Simulation summary

* In2SrBaSb2 [No. 164]: PBEsol volume 33.5 Å³ per atom
* In4NAs3 [No. 25]: r²SCAN volume 24.7 Å³ per atom
* C14H10Cl4FeO2S7 [No. 2]: r²SCAN+D3(BJ) volume 14.2 Å³ per atom [lab value: volume = 14.71 Å³/atom (296 K, diffraction)]
* WMo3Mg4N8 [No. 44], -2% biaxial strain in the (001) plane: MACE-MPA-0 (machine-learned potential) volume 9.8 Å³ per atom
* CuAu-ordered GaCuS2: LDA volume 17.8 Å³ per atom [lab value: GaCuS2 (I-42d): volume = 18.72 Å³/atom (diffraction)]
* Ca3Nb2TiO9 [P-3m1]: HISS volume 12.1 Å³ per atom
* SnPb2S3 [No. 59], -1% biaxial strain in the (001) plane: PBEsol volume 24.6 Å³ per atom
* GaIn3N4 [C2/m]: PBEsol volume 11.8 Å³ per atom
* C6H10N4O [P-1]: HSE06+D3 volume 10.0 Å³ per atom [lab value: volume = 10.34 Å³/atom (123 K, diffraction)]
* MoVTa3C5 [No. 8]: PBEsol volume 10.4 Å³ per atom
* Al6C3N2 [No. 166], at 12 GPa: r²SCAN volume 10.5 Å³ per atom [lab value: Al6C3N2 (R-3m) at ambient pressure: volume = 11.08 Å³/atom (diffraction)]
* PbCaLi2Cl6 [No. 146]: PBEsol volume 23.3 Å³ per atom
* TiWNb2O8 [No. 65]: r²SCAN volume 11.3 Å³ per atom
* C6H8N10O10 [No. 2]: MACE-MPA-0+D3(BJ) (machine-learned potential) (remark: doubtful: it relaxed to a cell whose proportions differ from the given one's by over 8%) volume 10.8 Å³ per atom [lab value: volume = 10.11 Å³/atom (173 K, diffraction)]
* Ni9TiZrY [No. 160], -1% biaxial strain in the (0001) plane: SevenNet-0 (machine-learned potential) volume 13.3 Å³ per atom
* AlGa2Sb2As [No. 20]: rev-vdW-DF2 volume 27.9 Å³ per atom
* Pb2Ta [No. 70]: PBEsol volume 23.6 Å³ per atom
* 1T-NbS2 [No. 164], -1.5% uniaxial strain along [0001]: r²SCAN+D3(BJ) volume 18.9 Å³ per atom
* Al2Cr4SiC [No. 187]: r²SCAN (remark: doubtful) volume 12.5 Å³ per atom
* 3R-MoSe2, +2% uniaxial strain along [0001]: rev-vdW-DF2 volume 20.8 Å³ per atom
* ZrTe2 [P63/mmc]: r²SCAN+D3(BJ) volume 31.3 Å³ per atom
* SnLa2O [No. 129]: PBEsol volume 25.6 Å³ per atom
* Cd6Mg2Se5Te3 [P3m1]: PBEsol volume 30.0 Å³ per atom
* Al5N3PAs [No. 44]: PBEsol volume 14.1 Å³ per atom
* AlGa3Au2Ca2 [No. 8], at 4 GPa: SevenNet-0 (machine-learned potential) volume 19.3 Å³ per atom
* Hg4Pb2SSe5 [No. 156]: HSE06 volume 31.8 Å³ per atom
* Ag2Au [P-3m1]: LDA volume 16.3 Å³ per atom
* monoclinic Ga2S3 [No. 9]: r²SCAN volume 21.9 Å³ per atom [lab value: volume = 21.34 Å³/atom (294 K, diffraction)]
* In3AuAg12 [No. 123]: PBEsol volume 17.5 Å³ per atom
* C2H6Zn [No. 14]: PET-OMAD-S+D3(BJ) (machine-learned potential) volume 8.7 Å³ per atom
* TlMoOCl4 [No. 5], +1% uniaxial strain along [001]: r²SCAN+rVV10 volume 23.5 Å³ per atom
* AuCsS2O8 [No. 2]: r²SCAN volume 15.8 Å³ per atom [lab value: AuCsS2O8 (P21/c): volume = 16.11 Å³/atom (diffraction)]